Ag2GeS3 (Cmc21), on the r2SCAN structure | DD-r2SCANH with spin-orbit coupling | theoretical band gap: 1.80 eV; vs experiment: band gap 2.04 eV (powder, UV-vis diffuse reflectance)
Bi2Mo3O12 (P21/c) | HSE06 hybrid DFT | cell volume per atom: 14.6 Å³ per atom; vs experiment: volume 13.99 Å³/atom (diffraction)
Zn2Te3O8 (C2/c) | HSEsol | theoretical band gap: 4.80 eV; vs experiment: band gap 3.75 eV (single crystal, optical absorption)
Ni | rev-vdW-DF2 | vL: 6.13 km/s | vT: 3.29 km/s | characteristic Debye temperature Θ: 492 K; vs experiment: longitudinal speed of sound 5.6 km/s (approximate), transverse speed of sound 3 km/s (polycrystal, 295 K), Debye temperature 450 K (fcc)
LiV3O8 (P21/m) | PBE+D3 | cell volume per atom: 11.2 Å³ per atom; vs experiment: volume 11.48 Å³/atom (diffraction)
minium (Pb3O4) | rVV10 | theoretical band gap: 1.00 eV; vs experiment: band gap 2.14 eV (red lead)
monoclinic thallium mercury selenide (Tl2Hg3Se4) (C2/c) | LAK | theoretical band gap: 1.72 eV; vs experiment: optical gap 1.57 eV (at an unstated temperature)
orthorhombic thorium selenide (Th2Se5) (Pbcn) | r2SCANh | heat of formation: -1.83 eV atom⁻¹